First-principles data

Crystal	Symmetry	Theory	Remark	Result	experimental value
Ba3BiN2	Cmcm	HSE06	-	largest unsigned sphere-projected magnetic moment among nitrogen sites 0.20 Bohr magnetons	-
intermetallic WNiRhIr	I-4m2	r²SCAN	metallic, and in good metals electrons carry most of the heat	ratio of bulk modulus to shear modulus 2.17; longitudinal acoustic velocity 5.57 km s⁻¹; vt 2.97 km s⁻¹; mean sound speed 3.32 km s⁻¹; θD 415 K; minimum lattice thermal conductivity 1.1 W/(m·K)	-
KSrNb2O6F	Immm	r²SCAN	-	atomic volume 15.1 Å3/atom	volume = 15.00 Å³/atom (298 K, diffraction)
thallium neptunium tin selenide (Tl3NpSn2Se6)	C2/m	r2SCAN+rVV10	-	ΔHf -0.76 eV atom⁻¹	-
Pa6CCl15	I4mm	r2SCAN+rVV10 shifted to the HSE06 gap	-	calculated absorption onset relative to the band gap 0.24 eV; direct absorption onset at α = 10 μm⁻¹ 1.16 eV; direct-transition absorption coefficient α(589 nm) 22 per μm; limiting efficiency of a 0.5-micrometre-thick solar cell based on the direct absorption spectrum 23.7 %	-
GdNi5	P6/mmm	r²SCAN	-	spectral reflectance R(λ) at 450 nm 58 %; spectral reflectance R(λ) at 550 nm 62 %; spectral reflectance R(λ) at 633 nm 62 %; spectral reflectance R(λ) at 650 nm 62 %	-
Al3AuHf3NiPd	P-6	r²SCAN	-	ε2^inter(3 eV) 15; ε2^inter(5 eV) 9.8	-
C7H14BiNO2S2	P2_1	HSE06	-	calculated band gap Eg 4.15 eV	-